DFT results

We ran r2SCAN on NiCoAs2 [P-3m1, trigonal] (-1.6% uniaxial strain along [11-20]) and found that its calculated band gap is 0.00 eV.
When GeSSe [P3m1, trigonal] (+1% uniaxial strain along [11-20]) is calculated with PBE+D3(BJ), the density of states within about 0.2 eV of the Fermi level is 0.211 states/eV per atom, the energy relative to the unstrained cell is 0.573 meV/atom and the uniaxial stress, positive in tension is 0.914 GPa.
We ran LDA on B2 CuTi (remark: doubtful) and found that its density of states within about 0.2 eV of the Fermi level is 1.337 states/eV per atom and its spin polarisation near the Fermi level is 0.68 %.
When NiZrGe2Si2 [F222, orthorhombic] is calculated with PBE, the density is 6.126 g/cm³, the mean distance to the nearest neighbour is 2.687 Å, the lattice constant a is 5.056 Å, the lattice constant b is 8.206 Å, the lattice constant c is 9.183 Å and the mean distance from the Zr site to its 10 nearest neighbours is 2.778 Å.
We ran B3LYP on inverse perovskite Ba3PbO [Pm-3m] (-1.6% biaxial strain in the (001) plane) and found that its calculated band gap is 0.55 eV.
When B2 MgLi [Pm-3m, cubic] (at 1.5 GPa) is calculated with PBE (remark: without LO-TO splitting), the highest zone-center phonon frequency is 338 cm⁻¹.
We ran bond-order (force field) on CdTe (-0.5% uniaxial strain along [111]) and found that its energy relative to the unstrained cell is 0.134 meV/atom and its uniaxial stress, positive in tension is -0.251 GPa.
When 2H-WSe2 [P63/mmc] (+1.5% biaxial strain in the (0001) plane) is calculated with PBE+D3(BJ), the volume is 20.4 Å³ per atom. Measurements on unstrained WSe2 (P63/mmc) find a volume of 20.26 Å³/atom (diffraction).
We ran vdW-DF-cx on SnZrHf2S8 [P2/m, monoclinic] and found that its calculated band gap is 0.00 eV.
When BaSrZr2O6 [Amm2] is calculated with PBEsol, the volume is 14.4 Å³ per atom.
When alpha-cristobalite SiO2 [P41212] is calculated with PBEsol, the volume is 14.7 Å³ per atom. Measurements on it find a volume of 14.40 Å³/atom (338 K, diffraction).
When InAlO3 [R3c, rhombohedral] (+0.8% biaxial strain in the (0001) plane) is calculated with HSE06@PBE, the calculated smallest direct gap is 3.950 eV.
We ran LDA on Zn3CoMnBe3 [P-4m2, tetragonal] and found that its lattice constant a is 3.489 Å, its lattice constant c is 6.707 Å, its density is 6.855 g/cm³, its mean distance to the nearest neighbour is 2.381 Å, its shortest distance from Be to its first shell of neighbours is 2.348 Å and its longest distance from Be to its first shell of neighbours is 2.493 Å.
When GaAlPSb [Pmm2] is calculated with PBE (remark: doubtful: the gap is so narrow that the bands may be inverted), the hole mass (harmonic mean over directions) is 0.124 m_e.
When Ag2CuO3 [C2/c] (+4.5% uniaxial strain along [100]) is calculated with LDA, the density of states within about 0.4 eV of the Fermi level is 0.507 states/eV per atom.
When SnPbCs2F6 [P4/mmm, tetragonal] is calculated with SevenNet-0 (machine-learned potential), the volume is 22.9 Å³ per atom.
When ordered GaTe0.25Se0.75 [P3m1, trigonal] (+2.4% biaxial strain in the (0001) plane) is calculated with PBE+D3 (remark: doubtful: the gap is so narrow that the bands may be crossed or inverted), the calculated band gap is 0.06 eV.
When NiTi3Si4 [Pm, monoclinic] (+1.5% biaxial strain in the (001) plane) is calculated with AM05, the density of states within about 0.2 eV of the Fermi level is 0.493 states/eV per atom.
When anatase TiO2 (+1.5% shear strain between [100] and [001]) is calculated with PBE0, the calculated smallest direct gap is 4.729 eV. In experiments on unstrained TiO2 (anatase, I41/amd), the smallest direct gap is 3.98 eV (experiment quoted from earlier work).
When rutile NbO2 [P42/mnm] is calculated with PBEsol, the density of states within about 0.2 eV of the Fermi level is 0.519 states/eV per atom.
When MoTiSi4 [F222, orthorhombic] is calculated with PBE, the density of states within about 0.2 eV of the Fermi level is 0.361 states/eV per atom.
When CuAgO2 [C2/m, monoclinic] (-3% biaxial strain in the (001) plane, other dimensions held) is calculated with PBE (remark: doubtful), the energy relative to the unstrained cell is 16.13 meV/atom and the mean in-plane stress, positive in tension is -5.793 GPa.
We ran PET-OMAD-S (machine-learned potential) on ordered Ta0.25Nb0.75 [Fm-3m, cubic] (+2% biaxial strain in the (001) plane, other dimensions held) and found that its energy relative to the unstrained cell is 13.77 meV/atom and its mean in-plane stress, positive in tension is 6.063 GPa.
We ran PBE on Ru7Nb4Ta3 [P4mm, tetragonal] (+2.25% biaxial strain in the (001) plane) and found that its density of states within about 0.4 eV of the Fermi level is 1.030 states/eV per atom and its mean in-plane stress, positive in tension is 5.644 GPa.
When Cs5SeCl3 [P-62m] is calculated with LDA, the formation energy is -1.58 eV per atom.
We ran PBE+rVV10L on TiSi [Cmmm, orthorhombic] (-2.4% uniaxial strain along [001]) (remark: doubtful) and found that its energy relative to the unstrained cell is 4.578 meV/atom.
We ran PBE on ordered CdS0.5Te0.5 [R3m, rhombohedral] and found that its volume is 31.4 Å³ per atom.
When ScAlO3 [R3c] (-1% uniaxial strain along [1-100]) is calculated with r2SCAN, the lattice constant a is 5.036 Å, the lattice constant c is 13.19 Å, the density is 4.097 g/cm³, the mean distance to the nearest neighbour is 1.905 Å, the shortest distance from Al to its first shell of neighbours is 1.864 Å and the longest distance from Al to its first shell of neighbours is 1.975 Å. When unstrained ScAlO3 (perovskite, Pnma) is measured, the density is 4.28 g/cm³.
When NbSi5C6 [P3m1, trigonal] is calculated with PBEsol, the formation energy is -0.10 eV per atom.
When a sheet of ScSbSe2Te is calculated with PBEsol, the lattice constant a is 3.984 Å, the mean distance to the nearest neighbour is 2.790 Å and the height between the outermost atoms is 6.711 Å.
We ran PBE+D3(BJ) on ordered Hg0.5Cd0.5S0.5Te0.5 [P-4m2, tetragonal] and found that its formation energy is -0.38 eV per atom.
We ran PBEsol on WS3 [P4/nmm, tetragonal] (at 4 GPa) and found that its density is 4.861 g/cm³, its mean distance to the nearest neighbour is 2.233 Å and its shortest distance from W to another atom is 2.175 Å.